Computed values

- La4Mn3RuSi4 (Pmm2): DFT (PBE) net magnetic moment 0.45 μB/atom
- ordered InP0.4As0.4Sb0.2 (R3m, no. 160): PET-OMAD-S (machine-learned potential) volume 28.2 Å³/atom
- PbCl2 (Fm-3m, no. 225), -3% uniaxial strain along [110]: HSE06 hybrid DFT computed band gap 4.32 eV; vs lab value: unstrained PbCl2 (orthorhombic, Pnma): band gap 4.88 eV (298 K)
- HfVO4 (P-421m): r2SCAN meta-GGA density of states within about 0.4 eV of the Fermi level 0.358 states/eV per atom, spin polarisation near the Fermi level 100 %, largest spin moment on one atom 1.099 μB
- rhombohedral WS2, +1% biaxial strain in the (10-10) plane: optB88-vdW energy relative to the unstrained cell 1.669 meV/atom, mean in-plane stress, positive in tension 1.422 GPa
- SrMgOS (R3m): HSE06@PBE computed smallest direct gap 3.331 eV
- zinc-blende SiGe (F-43m): GFN1-xTB (tight binding) (remark: without LO-TO splitting) highest zone-center phonon frequency 332 cm-1; vs lab value: Si0.5Ge0.5 (diamond-type random alloy, Fd-3m): highest zone-centre phonon 490 cm⁻¹ (film, 300 K, Raman scattering)
- Ba2AsTaS6 (R-3, no. 148): DFT (PBE) formation energy -1.15 eV/atom
- SmCo3Ga2 (P6/mmm, no. 191): DFT (PBE) lattice constant a 9.058 Å, lattice constant c 3.841 Å
- PdCoOS (R3m, no. 160), +2.4% uniaxial strain along [0001], other dimensions held: PET-OMat-S (machine-learned potential) energy relative to the unstrained cell 9.518 meV/atom, uniaxial stress, positive in tension 9.298 GPa
- CoPtNi2Al4 (I4/mmm): SevenNet-l3i5 (machine-learned potential) lowest optical phonon at the zone centre (negative if imaginary) 78.97 cm⁻¹
- Ti2TaCu3 (P3m1): DFT (PBEsol) (remark: doubtful: it includes the strain energy of another functional's geometry) formation energy 0.17 eV/atom
- GeO, sheet, on the lattice of NiO: DFT (PBE) (remark: without LO-TO splitting) highest zone-center phonon frequency 484 cm-1
- ZrNb3Si4 (Pm): DFT-LDA formation energy -0.72 eV/atom
- Tl3AsSe3 (R3m, no. 160): WC computed smallest direct gap 0.314 eV; vs lab value: band gap 1.3 eV
- rutile GeO2 (P4_2/mnm, no. 136): RPBE volume 10.0 Å³/atom; vs lab value: volume 9.20 Å³/atom (diffraction)
- tetragonal perovskite PbTiO3: SCAN (remark: doubtful: it relaxed to a cell whose proportions differ from the given one's by over 8%) elastic constant C33 58.00 GPa, elastic constant C44 59.73 GPa, Poisson's ratio (Hill average) 0.252, longitudinal speed of sound in a polycrystal 4.418 km/s, transverse speed of sound in a polycrystal 2.544 km/s, elastic Debye temperature 360.0 K; vs lab value: C33 105 GPa (single crystal, Brillouin scattering), C44 69 GPa (tetragonal), Poisson's ratio 0.2 (perovskite, ceramic, approximate), Debye temperature 337 K (polycrystal, calorimetric, specific heat)
- ordered Sn0.5Ge0.5 (P6_3mc, no. 186), +1.6% uniaxial strain along [11-20]: PET-OMat-S (machine-learned potential) energy relative to the unstrained cell 1.427 meV/atom, uniaxial stress, positive in tension 1.045 GPa
- InS (Pnnm, no. 58), +2.4% biaxial strain in the (100) plane: DFT-LDA computed band gap 1.05 eV; vs lab value: unstrained InS (orthorhombic, Pnnm): band gap 1.9 eV
- Li2MgSn (Fm-3m): MS2 density of states within about 0.2 eV of the Fermi level 0.223 states/eV per atom, mean Fermi velocity 8.181 10⁵ m/s
- NbFeSb (F-43m, no. 216): DFT (PBE) lattice constant a 5.958 Å, density 8.495 g/cm³, mean distance to the nearest neighbour 2.580 Å; vs lab value: a = 5.95 Å (half-Heusler, ceramic)
- In2Ga4Se3S3, sheet, +6% uniaxial strain along a shortest lattice vector: HSE06@PBE computed smallest direct gap 2.415 eV
- MgSnZnO3 (P3m1): r2SCAN meta-GGA (remark: without LO-TO splitting) highest zone-center phonon frequency 572 cm-1
- SiWO5 (I4mm), at 5 GPa: DFT (PBEsol) computed band gap 1.72 eV